DFT results

Within HSE06 hybrid DFT, cubic BaLa2O4 [Fd-3m] is found to have a computed energy band gap of 4.9 eV.

Within r²SCAN+rVV10, hexagonal boron nitride [P63/mmc] is found to have a computed energy band gap of 4.0 eV. Experiment gives it a band gap of 6.4 eV (hexagonal, approximate).

antifluorite dicalcium germanide was studied in HSE06 hybrid DFT, where its computed energy band gap equals 1.0 eV.

Within r2SCAN meta-GGA, monoclinic LiLa2O2(AsO4) [C2] is found to have a computed energy band gap of 4.5 eV.

Within r²SCAN+rVV10, RbLi2Bi [Pmmn] is found to have a computed energy band gap of 0.7 eV.

CsTaTe3 [P63mc] was studied in HSE06 hybrid DFT, where its computed energy band gap equals 0.0 eV.

rhombohedral NiMnCl6 [R-3] was studied in r²SCAN+rVV10, where its computed energy band gap equals 1.0 eV.

orthorhombic lithium metaborate [Cmc21] was studied in HSE06 hybrid DFT, where its computed energy band gap equals 9.0 eV. In the lab, LiBO2 (P21/c) shows an optical gap of 7.56 eV (vacuum-UV transmission cutoff).

Within HSE06 hybrid DFT, rhombohedral Ba2BiI [R-3m] is found to have a computed energy band gap of 1.4 eV.

monoclinic BaP3 [P21/c] was studied in DD-RSH-CAM with spin-orbit coupling, where its computed energy band gap equals 2.1 eV.

Within DD-r²SCANH with spin-orbit coupling, tetragonal CsAgCl2 is found to have a computed energy band gap of 5.4 eV. When CsAgCl2 (Cmcm) is measured, the optical gap is 4.38 eV (powder, indirect, microcrystals grown with NaCl additive (Na/Ag = 0.5), Tauc plot).

Within HSE06 hybrid DFT, B-type thulium sesquioxide (remark: 4f levels left out) is found to have a computed energy band gap of 5.8 eV. When Tm2O3 (Ia-3) is measured, the band gap is 5.4 eV.